PBEsol predicts that a MnRuCoSn(110) slab in F-43m, No. 216 (4.3-Å-thick slab) has a net magnetization of 0.94 μ_B/atom.
HSE06 gives Sr2GaNbO6 in I4/m a calculated direct gap E_g,dir of 4.958 eV. Measurements on Sr2GaNbO6 (I4/m) find a band gap of 3.8 eV (powder, diffuse reflectance).
PBEsol gives a neutral Au self-interstitial in MgAu5Bi in P4/mmm, No. 123 (vs. pure elements, 28 atoms/cell) a defect formation energy of -0.34 eV.
PBEsol predicts that Ca2Pd2Cu in Fdd2, No. 43 has a minimum optical phonon frequency ω_min at the Γ point (imaginary modes negative) of 62.57 1/cm.
r2SCAN gives a neutral In-on-As antisite (site 1 of 4) in InGa6As7 in I-4m2 (28-atom cell, from the pure elements) a defect formation energy of 2.57 eV.
PET-OMAD-S (machine-learned potential) predicts that ullmannite-type IrSbSe has a formation energy of -0.48 eV per atom.
HSEsol+SOC gives CdS in Pmmn, No. 59 a calculated direct gap E_g,dir of 2.042 eV. In the lab, CdS (wurtzite, P63mc) shows a band gap of 2.42 eV (at Γ).
r2SCAN+D4 gives a Sr4In2Ga(10-11) slab in R-3m, No. 166 (9.5-Å-thick slab) a mean density of states in a window of roughly ±0.2 eV centred on E_F of 1.243 states/eV per atom.